Calculated properties

SiF4 (C2/c), +2% biaxial strain in the (001) plane | r2SCAN+D3(BJ) | cell volume per atom 14.0 Å^3/atom [experimental value: unstrained SiF4 (I-43m): volume = 15.83 Å³/atom (diffraction)]
In7P2AsSb4 (R3m, No. 160) | PET-OMAD-S (machine-learned potential) | cell volume per atom 30.9 Å^3/atom
CoAl3 (P6_3/mmc, No. 194) | DFT-PBEsol | cell volume per atom 13.8 Å^3/atom
NbWIr6 (P-6m2, No. 187) | LAK | cell volume per atom 15.0 Å^3/atom
Ru3Ir4Co (Amm2) | DFT (r2SCAN) | cell volume per atom 13.6 Å^3/atom
In4ZnS3 (P2/c, No. 13) | DFT-PBEsol | cell volume per atom 21.7 Å^3/atom
TlSe-type InGaSe2 (I4/mcm, No. 140), +2.4% isotropic strain within the (001) plane | DFT-PBEsol | cell volume per atom 25.5 Å^3/atom
SrPb2Te3 (P-3m1, No. 164) | SCAN | cell volume per atom 35.7 Å^3/atom
AuGaSSe (P3m1, No. 156) | rev-vdW-DF2 | cell volume per atom 22.2 Å^3/atom
La2Co2PbGe3Si2 (Iba2) | MACE-MPA-0 (machine-learned potential) | cell volume per atom 19.5 Å^3/atom
Sc3AlN4 (Cmmm) | PET-OMAD-S (machine-learned potential) | cell volume per atom 10.5 Å^3/atom
Sc2AgLi (Cmcm) | DFT-PBEsol | cell volume per atom 19.5 Å^3/atom